Simulation summary

rock salt rubidium bromide (Fm-3m, #225) was studied in PBE0, where its average volume per atom equals 42.3 Å³/atom. Measurements on it find a volume of 40.65 Å³/atom (diffraction). Within AM05, Cs2TlAgBr6 (Fm-3m, #225) is found to have a ΔE_f of -1.01 eV per atom. Within HSEsol, cubic caesium silver bismuth bromide is found to have a unit-cell parameter a of 11.203 Å. Experiment gives it a = 11.27 Å (cubic double perovskite, single crystal, single-crystal X-ray diffraction). yttrium dialuminide (Fd-3m, #227) was studied in RPBE, where its elastic modulus C33 equals 165 GPa, its elastic modulus C44 equals 54.0 GPa and its elastic modulus C66 equals 54.0 GPa.